Calculated properties

AgCl6Rb2Sc (P4/mmm), uniaxial strain ∥ [110]: +3% | HSE06 | calculated minimum direct band gap 3.748 eV
tin diselenide, isolated sheet, biaxial in-plane strain ε = +1.2% | PBE | calculated minimum direct band gap 1.099 eV
AsGaLuP (Pmm2) | PBE0@PBE | calculated minimum direct band gap 2.166 eV
GeO2Zn (P3m1), fixed CdZnO2 cell | HSE06 | calculated minimum direct band gap 2.240 eV
ordered Ge0.25Si0.75O2 (P3), ε_biax = -1% in the (0001) plane | PBEsol | calculated minimum direct band gap 5.117 eV
tantalum pentoxide (C2/m), initialized in the C2 phase | PBE | calculated minimum direct band gap 1.918 eV [experiment: Ta2O5 (Amm2): band gap = 4.0 eV (powder, diffuse reflectance)]
BeO2Zn (P3m1), ε_biax = +1.5% in the (0001) plane | PBE0@PBE | calculated minimum direct band gap 4.748 eV
KF (Fm-3m) | GW (G0W0@PBE) | calculated minimum direct band gap 9.849 eV [experiment: band gap = 10.9 eV]
ordered Hg0.75Zn0.25S0.75Se0.25 (Pm) | r2SCAN | calculated minimum direct band gap 0.247 eV
germanium monosulfide, isolated sheet | HSE06 | calculated minimum direct band gap 3.531 eV
gamma-gallium selenide (R3m) | PBE+D3(BJ) | calculated minimum direct band gap 0.779 eV [experiment: band gap = 2.0 eV]
HgSiO3 (R32) | r2SCAN | calculated minimum direct band gap 0.973 eV
rock-salt CaO (Fm-3m), +2% biaxial strain in the (001) plane | GW (G0W0@PBEsol) | calculated minimum direct band gap 5.928 eV [experiment: unstrained CaO (NaCl structure, Fm-3m): smallest direct gap = 6.88 eV (2 K, at X)]
h-boron nitride (P63/mmc), ε_biax = +3% in the (0001) plane | HSE06@PBE | calculated minimum direct band gap 4.561 eV [experiment: BN (hexagonal layered, P63/mmc): smallest direct gap = 6.36 eV (film, 300 K, photocurrent excitation spectroscopy)]
rhombohedral perovskite potassium niobate | PBE | calculated minimum direct band gap 3.518 eV
BN2Sc (Cm), at 12 GPa | LDA | calculated minimum direct band gap 0.330 eV
Al2InO6Sc (P21/c), ε_biax = -0.5% in the (001) plane | HSE06 | calculated minimum direct band gap 3.546 eV
ordered Ge0.375Si0.625 (Amm2), ε_biax = -2% in the (100) plane | HSE06@PBE (remark: doubtful: the step to a band edge, which was taken from another method's bands, may not hold here) | calculated minimum direct band gap 0.727 eV
PbSe, sheet | PBE | calculated minimum direct band gap 1.407 eV
ordered HgS0.25Se0.25Te0.5 (P3m1) | B3LYP (remark: doubtful: the k-mesh, or the interpolation on it, may be too coarse) | calculated minimum direct band gap 0.430 eV
ordered AlP0.5As0.5 (R3m), ε_biax = -3.6% in the (11-20) plane | PBE0@PBE | calculated minimum direct band gap 3.227 eV
ordered Mg0.75Zn0.25O (Pm-3m), at 5 GPa | GW (G0W0@PBE) | calculated minimum direct band gap 5.830 eV
Zn2GeSiN4 (P21), -1.5% biaxial strain in the (001) plane | PBEsol | calculated minimum direct band gap 2.805 eV
alpha-PbO2-type germanium dioxide | HSE06@PBE | calculated minimum direct band gap 3.127 eV [experiment: GeO2 (rutile, P42/mnm): band gap = 4.6 eV (single crystal, spectroscopic ellipsometry)]
LuO3Y (P3m1), uniaxial strain ∥ [0001]: +0.8% | HSE06@PBE | calculated minimum direct band gap 6.229 eV
In5Al3N8 (C2/m) | r2SCAN | calculated minimum direct band gap 1.821 eV
InGaSe2 (I222), on the lattice of InGaTe2 | HSE06@PBE | calculated minimum direct band gap 1.032 eV
ordered Sc0.5In0.25Al0.25N (P2/m) | GW (G0W0@PBE) | calculated minimum direct band gap 2.715 eV
Al2O5Si (C2/c) | PBE+D3 | calculated minimum direct band gap 5.803 eV [experiment: Al2O5Si (Pnma): band gap = 9.1 eV (single crystal, XPS valence edge plus core-level electron energy loss onset)]
akimotoite (magnesium metasilicate) (R-3) | PBEsol | calculated minimum direct band gap 6.140 eV [experiment: MgSiO3 (enstatite, Pbca): band gap = 8.8 eV (300 K, normal-incidence specular reflectance)]
ORbSeY (Pmm2), fixed RbLaOSe cell | HSEsol | calculated minimum direct band gap 1.474 eV
ordered ZnS0.5Se0.5 (P3m1) | LAK | calculated minimum direct band gap 2.330 eV